DFT results

formula; symmetry; case; method; remark; valence band maximum below the vacuum level [eV]; expt.
NaCoOTe; R3m, rhombohedral; (11-20) face, d_slab = 4.9 Å; PBEsol; doubtful: the cells may differ in a second way, such as a distortion that only some of them made, so their differences needn't come from the stated change; 3.8; -
wurtzite InP; P63mc, hexagonal; (10-10) face, d_slab = 14.5 Å; HSE06@PBE; -; 5.5; InP (F-43m): ionisation energy 5.7 eV (sum of gap and electron affinity)
Zn4Se2TeS; I-42m, tetragonal; (100) face, d_slab = 14.2 Å; r2SCAN; -; 4.8; -
Si3N4; -; slab cut parallel to the (0001) plane, t ≈ 7 Å, outermost N atoms replaced with As; PBEsol; -; 5.4; -
CuPt-ordered Ga2AsSb; R3m, rhombohedral; (11-20) face, d_slab = 4.2 Å; optB88-vdW; -; 5.1; -
Li4BaP2; I41/amd; (110) surface, 8.2 Å film; PBEsol; -; 3.4; -
HfZrS2Se2; Cm, monoclinic; two-dimensional crystal, 1 ML; LAK; -; 6.2; -
YScCl6; R3; sheet, 1 layer; PBE; -; 8.3; -
cristobalite-type GeO2; P41212, tetragonal; (100) face, d_slab = 10.0 Å; PBEsol; -; 8.3; -
AuTlI4; P21/c, monoclinic; two-dimensional crystal, 2-layer; LDA; -; 6.0; -
ZnTe; F-43m; (110) surface, 6.4 Å film; HSE06@PBE; -; 5.6; ionisation energy 5.76 eV ((110) face)
Cd2HgSTe2; Imm2, orthorhombic; (010) face, d_slab = 6.7 Å; PBE0@PBE; -; 6.0; -
In2AlPAs2; P3m1; (11-20) surface, 8.4 Å film; revPBE; -; 5.1; -
Ga2GeSiO7; Cm, monoclinic; (010) face, d_slab = 8.1 Å; r2SCAN+D3(BJ); -; 7.7; -
TiAsCl; P3m1, trigonal; two-dimensional crystal, 2-layer; PBEsol; doubtful; 5.1; -
Ba2BiTaO6; C2/m, monoclinic; (010) face, d_slab = 9.1 Å; r2SCAN; -; 4.5; -